* O7P2Pb2 (C2/m): DFT-PBEsol ΔEf -2.00 eV/atom
* S2Se2V5 (C2/m): HSE12s computed band-gap energy 0.00 eV
* Lu2MgO4 (Cmce): DFT-PBEsol electron effective mass m* 0.35 m_e
* δ-Cr: DFT-PBEsol average volume per atom 11.3 Å³ per atom [measured: Cr (Im-3m): volume = 11.99 Å³/atom (diffraction)]
* monoclinic MoO4Zn: DFT-HSE06 computed band-gap energy 3.72 eV [measured: band gap = 3.17 eV (powder, diffuse reflectance)]
* Au5In2 (Cccm): DFT-HSE06 (remark: doubtful: it includes the strain energy of another functional's geometry) ΔEf -0.15 eV/atom
* CaCu3PdZn2 (Fmm2), +0.8% biaxial strain in the (001) plane: DFT-r2SCAN cell parameter a 5.043 Å, cell length b 9.352 Å, lattice constant c 9.058 Å, ρ 7.275 g/cm^3, mean nearest-neighbour (NN) spacing 2.541 Å, minimum first-shell distance around Pd 2.556 Å
* Ta2VFe3 (R-3m): DFT-PBEsol cell parameter a 4.867 Å, lattice constant c 11.31 Å, ρ 12.47 g/cm^3, mean nearest-neighbour (NN) spacing 2.478 Å, minimum first-shell distance around V 2.351 Å, longest V–X distance (X = first-shell neighbor) 2.351 Å
* C18H15IF3NO (P1): rVV10 (remark: doubtful: the cell isn't fully relaxed) average volume per atom 10.5 Å³ per atom
* Mg3La4Ag (P4/mmm): SCAN (remark: doubtful: it includes the strain energy of another functional's geometry) ΔEf -0.18 eV/atom
* H4NiTl2 (I4/mmm): DFT-HSE06 computed band-gap energy 0.00 eV
* BCaMg2N3 (I4/mmm): PET-OMAD-S (machine-learned potential) Hill-averaged shear modulus GH 42.66 GPa, aggregate Young's modulus Y (VRH) 112.5 GPa, elastic constant C11 162.3 GPa, elastic constant C12 83.93 GPa, elastic constant C13 66.30 GPa, elastic constant C33 170.6 GPa
* HfNbS2Te2 (P3m1): vdW-DF (remark: doubtful: it includes the strain energy of another functional's geometry) ΔEf -1.00 eV/atom
* CoCrPt6 (P4mm): BEEF-vdW net magnetization 0.00 μB/atom
* Mn2AgAl3 (P4/mmm): DFT-PBEsol lowest optical-branch frequency at the BZ center (negative for an imaginary mode) 71.32 1/cm
* AgO5Te2 (C2/c), +1.6% biaxial strain in the (001) plane, other dimensions held: r2SCAN+D3(BJ) mean nearest-neighbour (NN) spacing 1.919 Å, minimum first-shell distance around O 1.865 Å, longest O–X distance (X = first-shell neighbor) 2.183 Å
* SSe2Sn2Zn (Cmc2_1): DFT-PBEsol (remark: doubtful) electron effective mass m* 0.22 m_e
* LaO4Ta (Pbca), -2.4% biaxial strain in the (001) plane: DFT-HSE06 longest Ta–X distance (X = first-shell neighbor) 2.024 Å, lattice strain Δd/d0 of the (001) planes 2.625 %
* Mn4N (Pm-3m): DFT (LDA) net magnetization 0.33 μB/atom [measured: saturation moment per atom = 0.228 μB (fcc)]
* KMoOsO6 (P312): DFT-r2SCAN (remark: doubtful: two programs disagree under PBEsol) largest local spin magnetic moment μ_spin 2.062 Bohr magnetons
* Pt3Au5 (Cmmm): EAM (force field) (remark: doubtful: it relaxed to a cell whose proportions differ from the given one's by over 8%) bulk modulus B 199 GPa
* CN3Ti2V2 (Cmmm), +2.4% uniaxial strain along [001]: AM05 D(E) averaged from about 0.2 eV below to about 0.2 eV above EF 0.492 states/eV per atom
* Sc2Au2Cd3 (R-3m), -1.2% biaxial strain in the (0001) plane: PET-MAD-S 1.6 (machine-learned potential) E_strained − E_unstrained 3.095 meV atom⁻¹, average in-plane stress (tensile positive) -2.077 GPa
* Al2As3Ga2P (F-43m): DFT-PBEsol average volume per atom 22.1 Å³ per atom
* PdCu2Cd2 (R-3m): DFT-r2SCAN ρ 9.766 g/cm^3, mean nearest-neighbour (NN) spacing 2.668 Å, cell parameter a 4.413 Å, lattice constant c 13.86 Å, average distance from the Cd site to its 14 nearest neighbors 2.909 Å
* Cl2MnN3SSe (P-1): vdW-DF net magnetization 0.25 μB/atom
* Co4GeMn2Si (P4/mmm): DFT-HSE06 computed band-gap energy 0.00 eV
* C40 TiSi2 (P6222): MS-B86bl D(E) averaged from about 0.2 eV below to about 0.2 eV above EF 0.380 states/eV per atom
* AlMn (P4/mmm), spins parallel: MS-B86bl average volume per atom 13.3 Å³ per atom
* CaCuOS (P6_3mc): MACE-MPA-0 (machine-learned potential) bulk modulus B 76 GPa
* montroydite (HgO) (Pnma), -1.6% biaxial strain in the (010) plane: r2SCAN+D3(BJ) E_strained − E_unstrained 3.889 meV atom⁻¹, average in-plane stress (tensile positive) -2.369 GPa
* La2NiCdO6 (R-3), on the lattice of La2NiZnO6: DFT-r2SCAN (remark: doubtful) harmonic mean of the directional hole effective masses 0.979 m_e